Task: estimate the HSE06 result for EuBiW2O9 (No. 62) (on the r2SCAN structure).
Answer: calculated band gap 2.69 eV

Task: estimate the MS2 result for alpha-strontium phosphate.
Answer: calculated least direct gap 6.21 eV

Q: What does PBEsol with its own U and V give for 1T-ZrSe2 (P-3m1) (on the r2SCAN+rVV10 structure)?
A: The calculated band gap is 0.90 eV.
In the lab, ZrSe2 (P-3m1) shows a band gap of 1.18 eV.

Task: estimate the vdW-DF-cx result for chromium(III) oxychloride (CrOCl) (No. 59).
Answer: formation energy -1.69 eV/atom
In experiments on it, the formation enthalpy is -566.47 kJ/mol (298 K).

Q: What does LAK give for α-manganese orthosilicate (remark: in its own antiferromagnetic order)?
A: The magnetic moment is 0.00 μB/atom.

Task: estimate the r2SCAN result for CdCl2-type NiI2 (R-3m).
Answer: lattice constant c 20.621 Å
When it is measured, a = 3.895, c = 19.63 Å (CdCl2 type, X-ray diffraction).

Task: estimate the AM05 result for CsCl-type GdRh.
Answer: lattice constant a 3.405 Å
When GdRh (Pm-3m) is measured, a = 3.443 Å (CsCl type).

Q: What does BEEF-vdW give for paraelectric cesium dihydrogen phosphate?
A: The elastic constant C33 is 31.7 GPa, the elastic constant C44 is 10.0 GPa and the elastic constant C66 is 6.2 GPa.

Task: estimate the vdW-DF-cx result for L12 CoPt3.
Answer: bulk modulus 237 GPa

Q: What does revPBE+D3 give for calciotantite (CaTa4O11)?
A: The electronic permittivity is 5.12.

Task: estimate the PBE result for lanthanum copper oxytelluride (LaCuOTe) (No. 129).
Answer: formation energy -1.88 eV/atom

Q: What does optB86b-vdW give for Ti2GeC MAX phase (No. 194)?
A: The bulk modulus is 163 GPa.
Experiment gives it a bulk modulus of 211 GPa (MAX phase).